Simulation summary

Calculations on ordered Ga0.5Al0.5N (11-20) in R3m (7.9 Å slab) with HSE06@PBE yield a computed energy band gap of 3.05 eV. Calculations on a film, in (100) orientation, of CrP (with a thickness of about 8 Å) with PBEsol yield a computed energy band gap of 0.00 eV. With PBE, we obtain for ordered Cs0.5Rb0.5GaS2 in C2 a computed energy band gap of 2.91 eV. With PBEsol, we obtain for Cd2ZnS3 in P3m1 a computed energy band gap of 1.05 eV. With PBEsol, we obtain for hexagonal close-packed Tl (0001) (8.3 Å slab) a computed energy band gap of 0.00 eV. Measurements on bulk Tl (P63/mmc) find a band gap of 0 eV (a metal, no gap). With HSE06@PBE, we obtain for SnCdSSe in R3m (remark: doubtful: the step to a band edge, which was taken from another method's bands, may not hold here) a computed energy band gap of 0.57 eV. With PBE0@PBE, we obtain for wurtzite CdS (11-20) (6.3 Å slab) a computed energy band gap of 3.60 eV. Experiment gives bulk CdS (P63mc) a band gap of 2.42 eV. Calculations on 2H-GeC (10-10) (14.1 Å thick hydrogen-passivated film) with HSE06@PBE yield a computed energy band gap of 3.40 eV. With HSE06@PBE, we obtain for Cd3Br4Cl2 in P-1 a computed energy band gap of 3.98 eV. Calculations on a two-dimensional (2D) nanosheet of ordered In0.5Ga0.5S0.5Se0.5 in R3m (1 layer thick) with PBE0 yield a computed energy band gap of 3.51 eV. Calculations on ordered AlP0.5As0.5 in P-4m2 with LAK yield a computed energy band gap of 2.00 eV. Calculations on ordered PdSn0.5Ge0.5 (100) in Pmn21 (3.6 Å slab) with PBE yield a computed energy band gap of 0.00 eV. With PBE, we obtain for TeS3 (111) in Im-3m (9.6 Å slab) a computed energy band gap of 0.23 eV. With r2SCAN, we obtain for NiS in Fm-3m a computed energy band gap of 0.00 eV. As measured, NiS (hexagonal NiAs-type, low-temperature phase, P63/mmc) has a band gap of 0.15 eV (single crystal, optical reflectivity). Calculations on rutile GeO2 (110) in P42/mnm (6.3 Å slab) with HSE06@PBE yield a computed energy band gap of 3.36 eV. In the lab, bulk GeO2 (rutile, P42/mnm) shows a band gap of 4.68 eV. Calculations on a two-dimensional (2D) nanosheet of CdI2-type SnSe2 (layer count 2) with PBE+D3 yield a computed energy band gap of 0.66 eV. As measured, bulk SnSe2 (P-3m1) has a band gap of 1.02 eV.